Calculated properties

* RbKZrCl6 (space group I-4): LDA (VWN) calculated band gap 3.56 eV
* α-YSF (space group P4/nmm), (100) surface, 9.3 Å film: HSE06 hybrid DFT calculated band gap 2.98 eV
* (100)-oriented CuAl2AsSe2 surface (space group I-4m2), 7.9 Å thick layer: vdW-DF2 (remark: doubtful: the gap is so narrow that the bands may be crossed or inverted) calculated band gap 0.08 eV
* (11-20)-oriented LiLuTe2 surface (space group R-3m), 14.7 Å thick layer: HISS+SOC calculated band gap 1.84 eV
* Si3C (space group Cmcm), (001) surface, 6.6 Å film: HSE06 hybrid DFT calculated band gap 0.00 eV
* SrRh2Sn2 (space group I4/mmm): HISS calculated band gap 0.00 eV
* (110)-oriented Hf2Se3 surface (space group P21/m), 12.7 Å thick layer: DFT (PBEsol) calculated band gap 0.00 eV
* (010)-oriented Y3GaSe2 surface (space group Immm), 14.4 Å thick layer: HSEsol calculated band gap 0.00 eV
* Pd2Ga3 (space group C2/m): r2SCAN meta-GGA calculated band gap 0.00 eV
* (101)-oriented Fe3B2 surface (space group P4/mbm), 5.0 Å thick layer: r2SCAN meta-GGA calculated band gap 0.00 eV
* Ir6Al2B (space group Fm-3m), (111) surface, 4.5 Å film: HSE06 hybrid DFT calculated band gap 0.00 eV
* (110)-oriented RhPdGa surface (space group I4mm), 12.3 Å thick layer: MVS calculated band gap 0.00 eV
* K2HfH2F4 (space group Amm2): evGW@r²SCAN calculated band gap 7.46 eV
* AgAuS2 (space group C2/m), (010) surface, 7.2 Å film: MVS calculated band gap 0.00 eV
* (110)-oriented ordered PbS0.5Se0.5 surface (space group I41/amd), 8.5 Å thick layer: DFT (PBEsol) calculated band gap 1.13 eV [experiment: bulk PbS0.5Se0.5 (alloy, Fm-3m): band gap 0.33 eV (300 K)]
* (001)-oriented Sc3Se2S surface (space group Immm), 22.8 Å thick layer: HISS calculated band gap 0.00 eV
* (100)-oriented K2CaSn2S4 surface (space group C2/m), 19.5 Å thick layer: DFT (PBEsol) calculated band gap 1.13 eV
* CaLa4Zn5 (space group P4/mmm), (110) surface, 7.8 Å film: DFT (PBEsol) calculated band gap 0.00 eV
* CeRu4Sn6 (space group I-42m): HISS+SOC (remark: doubtful: the gap is so narrow that the bands may be crossed or inverted) calculated band gap 0.11 eV
* ordered Mg0.25Cd0.25Hg0.5Se (space group P-1): HSE06 hybrid DFT calculated band gap 1.89 eV
* V2Sn2S3Se5 (space group Cm): DFT-LDA calculated band gap 0.00 eV
* (010)-oriented CsAsH surface (space group C2/m), 8.5 Å thick layer: HSE06 hybrid DFT calculated band gap 0.52 eV
* Ag3In2Sn2 (space group C2/m): HSE06 hybrid DFT calculated band gap 0.00 eV
* CdIn2GeAs4 (space group I-42m): HSEsol calculated band gap 0.29 eV